Computed values

PtRh (P-6m2)
functional: optB88-vdW
volume: 15.1 Å³/atom

YTi2InC (P4/mmm)
functional: r2SCAN
volume: 17.9 Å³/atom

Y2Ru2GeSi (P4mm), at a pressure of 4 GPa
functional: CHGNet 0.3.0 (machine-learned potential)
volume: 18.8 Å³/atom

V4CoZn (P4/mmm)
functional: HSE06
volume: 12.7 Å³/atom

Rb2AuBr (Fm-3m)
functional: r2SCAN
volume: 35.3 Å³/atom

tetragonal SrC2 (I4/mmm), -0.5% biaxial strain in the (100) plane
functional: PET-OMat-S (machine-learned potential)
volume: 19.1 Å³/atom
measured: unstrained SrC2 (I4/mmm): volume 19.09 Å³/atom (diffraction)

SnPtS2TeSe (C2/m), +2.4% uniaxial strain along [010]
functional: rVV10
volume: 24.6 Å³/atom

CdY2O4 (Cmcm)
functional: MACE-MPA-0 (machine-learned potential)
volume: 14.4 Å³/atom

W2Nb5 (R-3m)
functional: PBEsol
volume: 16.8 Å³/atom

Mg3N2 (magnesium nitride) (P63/mmc), under biaxial strain of +2% in the (0001) plane
functional: optB88-vdW
volume: 13.4 Å³/atom

TaNbWSi6 (Fmm2)
functional: PBEsol
volume: 14.1 Å³/atom

MgCd3S4 (R3m), under biaxial strain of -3% in the (10-10) plane
functional: PET-OMAD-S (machine-learned potential)
volume: 23.5 Å³/atom

Zr2NbTaN4 (Pmm2)
functional: r2SCAN
volume: 11.3 Å³/atom

C15 NaPt2 (Fd-3m)
functional: r2SCAN+SOC
volume: 17.6 Å³/atom
measured: volume 17.45 Å³/atom (diffraction)

β-silicon carbide, under biaxial strain of +1.5% in the (110) plane
functional: GFN1-xTB (tight binding)
volume: 11.5 Å³/atom
measured: unstrained SiC (F-43m): volume 10.35 Å³/atom (diffraction)

NaAlS2 (C2)
functional: PET-OMat-S (machine-learned potential)
volume: 33.3 Å³/atom

BaSr3Ni4Si4 (I4mm), under biaxial strain of +0.75% in the (100) plane
functional: r2SCAN+SOC
volume: 24.7 Å³/atom

FeGaSn (F-43m)
functional: PET-OMat-S (machine-learned potential)
remark: not the ground state
volume: 18.2 Å³/atom

Pt7Ni (Fm-3m)
functional: PET-OMat-S (machine-learned potential)
volume: 15.1 Å³/atom

Ti3InN (Pm-3m)
functional: r2SCAN
volume: 14.6 Å³/atom

ZnO (zinc oxide) (R3m), +1.5% uniaxial deformation along [0001]
functional: PBEsol+D3(BJ)
volume: 11.8 Å³/atom
measured: unstrained ZnO (P63mc): volume 11.80 Å³/atom (diffraction)

NaCaSeCl (R3m)
functional: r2SCAN
volume: 25.3 Å³/atom

Mo5RuAgAl (Pmm2)
functional: rev-vdW-DF2
volume: 15.3 Å³/atom

CsAuTe2Se (C2/c)
functional: r2SCAN
volume: 37.9 Å³/atom